Computed values

Ti6Rh7Al16 (Fm-3m), neutral Al vacancy | r2SCAN meta-GGA | change in total cell magnetization due to one vacancy: 0.83 μB
Ca2HfO4 (Pbam) | r²SCAN+rVV10 | m_e*: 0.71 m_e
Zr4PtCu (I422) | GGA-PBEsol | modulus of rigidity (G): 32 GPa | elastic modulus: 89 GPa
ThFeIr2 (P4/mmm) | r2SCAN meta-GGA | mass per unit volume: 15.75 g cm⁻³ | energy above the lowest-energy combination of other phases: 273 meV per atom | E_coh: 6.61 eV per atom | total density of states (TDOS) at E_F: 0.50 per eV per atom
Zr2Ti3Si4 (P21/c, No. 14) | r2SCAN meta-GGA | compression modulus: 152 GPa
K2HfI6 (C2/m, No. 12) | r²SCAN+rVV10 | volume per atom: 41 Å^3/atom
YInSe3 (R3m, No. 160) | r²SCAN+rVV10 | interlayer sliding barrier: 2.77 meV Å⁻²
USi3 (Pm-3m, No. 221) | r2SCAN meta-GGA | formation energy from the elements: -0.3 eV per atom; vs experiment: formation enthalpy = -130.6 kJ/mol (298 K)
Rb2CeMnO4 (P2/m) | r²SCAN+U | mass per unit volume: 5.38 g cm⁻³ | energy above the lowest-energy combination of other phases: 56 meV per atom
LiIrSn4 (I4/mcm, No. 140) | r²SCAN+rVV10 | volume per atom: 21 Å^3/atom; vs experiment: volume = 20.21 Å³/atom (diffraction)
MgZrBi (P4/nmm, No. 129) | r²SCAN, with faces that a learned potential relaxed and DFT didn't | nanoparticle formation energy ΔE_f at a size of 5 nm, using slab models relaxed only with a machine-learned interatomic potential: -0.244 eV per atom
Ba2OTe (P4/nmm) | HSE06 hybrid DFT | theoretical minimum direct band gap: 1.46 eV | theoretical band gap with SOC: 1.29 eV | mass per unit volume: 4.66 g cm⁻³ | energy above the lowest-energy combination of other phases: 210 meV per atom; vs experiment: optical gap = 3.0 eV (approximate value), band gap = 2.93 eV (single crystal, optical absorption edge)